PdGaF<sub>6</sub> in C2/m by r2SCAN+rVV10 => volume 12.2 A^3/atom
CsVN<sub>2</sub> in Fd-3m, uniaxially strained by -1% along [110] by r2SCAN => volume 18.0 A^3/atom
V2GaSi in P63/mmc by PBEsol => volume 14.7 A^3/atom
TlIrCrO<sub>6</sub> in P312 by PBEsol (remark: doubtful) => volume 11.8 A^3/atom
Cu<sub>6</sub>Ge in R-3m by SevenNet-0 (machine-learned potential) => volume 12.4 A^3/atom
Zn<sub>5</sub>Ir<sub>6</sub>Al in Immm, uniaxially strained by -1% along [100] by SevenNet-0 (machine-learned potential) => volume 13.9 A^3/atom
Ti6C5S in C2/m, at 6 GPa by GFN1-xTB (tight binding) => volume 10.4 A^3/atom
TiNi<sub>2</sub>Zn<sub>3</sub> in P4/mmm by r2SCAN => volume 12.8 A^3/atom
TiMo<sub>2</sub>TaS<sub>8</sub> in P-6m2 by r2SCAN+rVV10 => volume 18.8 A^3/atom
C<sub>8</sub>H<sub>18</sub>N<sub>2</sub>O<sub>4</sub> in C2/m, under 1.5 GPa by PET-OMat-S+D3(BJ) (machine-learned potential) => volume 7.5 A^3/atom; vs expt.: C8H18N2O4 (C2/m) at ambient pressure: volume = 8.38 Å³/atom (298 K, diffraction)
SiSn in P63mc by HSE06 => volume 27.0 A^3/atom
ordered Mg<sub>0.5</sub>Cd<sub>0.5</sub>GeO<sub>2</sub> in Pmm2 by SevenNet-0+D3(BJ) (machine-learned potential) (remark: doubtful: it relaxed to a cell whose proportions differ from the given one's by over 8%) => volume 13.8 A^3/atom
Sn<sub>3</sub>Br<sub>4</sub>I<sub>2</sub> in P-3m1 by rev-vdW-DF2 => volume 36.4 A^3/atom
Ga<sub>2</sub>S<sub>3</sub> in I4<sub>1</sub>md by r2SCAN => volume 24.4 A^3/atom; vs expt.: Ga2S3 (Cc): volume = 21.34 Å³/atom (294 K, diffraction)
RbAg2TlSe2 in P-3m1, P-3m1 order with 25% unlike pairs by HSE06 => volume 28.6 A^3/atom
Al<sub>8</sub>SiCN<sub>4</sub>S<sub>2</sub> in Amm2, uniaxially strained by -1.5% along [100] by MACE-MPA-0 (machine-learned potential) => volume 13.9 A^3/atom
Y4AlBi5 in I4/m by PET-OMAD-S (machine-learned potential) => volume 29.7 A^3/atom
MgAl<sub>10</sub>O<sub>16</sub> in R3m, uniaxially strained by -1.6% along [1-100] by r2SCAN => volume 9.2 A^3/atom
Cu<sub>3</sub>AsS<sub>4</sub> in Pm by PET-OMAD-S (machine-learned potential) => volume 18.0 A^3/atom; vs expt.: Cu3AsS4 (Pmn21): volume = 18.27 Å³/atom (diffraction)
HfZrOsCo in F-43m by MACE-MPA-0 (machine-learned potential) => volume 17.0 A^3/atom
Sc<sub>6</sub>Pd<sub>2</sub>Ga<sub>3</sub>Sn in I4mm by r2SCAN => volume 19.2 A^3/atom
YSc<sub>2</sub>AlN<sub>4</sub> in C2/m by MACE-MPA-0 (machine-learned potential) => volume 11.6 A^3/atom
Ca<sub>4</sub>Ni<sub>4</sub>Al in C2/m by HSE06 => volume 20.7 A^3/atom
CsRbF4 in Cmmm by PET-MAD-S 1.6 (machine-learned potential) => volume 20.5 A^3/atom
TaGaO<sub>2</sub> in R-3m by r2SCAN => volume 12.9 A^3/atom
Y4Hf3Si3O18 in Cm by MACE-MPA-0 (machine-learned potential) => volume 12.4 A^3/atom
BaPbPCl in Pmm2 by r2SCAN+rVV10 => volume 31.4 A^3/atom
Cd5Cu in Cmmm by PBEsol => volume 19.0 A^3/atom
Lu6TaO12 in R-3 by MACE-MPA-0 (machine-learned potential) => volume 12.9 A^3/atom
cubic RbCdCl<sub>3</sub> in Pm-3m by PBEsol => volume 27.8 A^3/atom; vs expt.: RbCdCl3 (Pnma): volume = 26.90 Å³/atom (diffraction)
triclinic Ba₂HfBiO₆ in P1̄, (010) in-plane biaxial strain of -0.8% by r2SCAN => volume 15.4 A^3/atom
ordered TiCo<sub>2</sub>Ga<sub>0.5</sub>Al<sub>0.5</sub> in P4/mmm by MACE-MPA-0 (machine-learned potential) => volume 12.4 A^3/atom